Calculated properties

trigonal Ga<sub>8</sub>As<sub>7</sub>P [No. 156], (0001) biaxial strain, ε = -2.4% by GGA-PBEsol => a-axis length 3.874 angstrom, unit-cell parameter c 26.41 angstrom, ρ<sub>calc</sub> 5.385 g/cc, average nearest-neighbor distance ⟨d<sub>NN</sub>⟩ 2.395 angstrom, d<sub>min</sub>(Ga–first shell) 2.362 angstrom, distance from Ga to its farthest first-shell neighbor 2.452 angstrom
In2GaPAs2 [P-4m2] by GGA-PBEsol (remark: without LO-TO splitting) => maximum zone-center phonon frequency (no LO-TO splitting) 325 cm-1
LiCuH2 [P4/mmm] by optB88-vdW (remark: without LO-TO splitting) => maximum zone-center phonon frequency (no LO-TO splitting) 943 cm-1
orthorhombic Ga<sub>2</sub>B<sub>3</sub>N<sub>4</sub>As [No. 44] by MACE-MPA-0 (machine-learned potential) (remark: doubtful: it relaxed to a cell whose proportions differ from the given one's by over 8%) => θ<sub>D</sub> from the mean sound velocity 708.8 K
orthorhombic ZnSnP<sub>2</sub> (zinc tin phosphide) [No. 43], I-4-ordered by GGA-PBEsol => configurational energy (I-42d ordering taken as zero) 0.000 meV atom⁻¹
B31 nickel monosilicide, +1.5% [010]/[100] shear strain by GGA-PBEsol => average nearest-neighbor distance ⟨d<sub>NN</sub>⟩ 2.264 angstrom, d<sub>min</sub>(Si–first shell) 2.264 angstrom, distance from Si to its farthest first-shell neighbor 2.677 angstrom
monoclinic HfSi<sub>5</sub>N<sub>8</sub> [No. 6], lattice fixed to that of GeSi<sub>5</sub>N<sub>8</sub> by GFN1-xTB (tight binding) (remark: doubtful) => effective mass of electrons 8.19 m0
Cu2ZnSnS4 [I-4] by GGA-PBE => a-axis length 5.475 angstrom, unit-cell parameter c 10.94 angstrom, ρ<sub>calc</sub> 4.449 g/cc, average nearest-neighbor distance ⟨d<sub>NN</sub>⟩ 2.348 angstrom [experimental value: a = 5.455, c = 10.88 Å, density = 4.56 g/cm³ (kesterite)]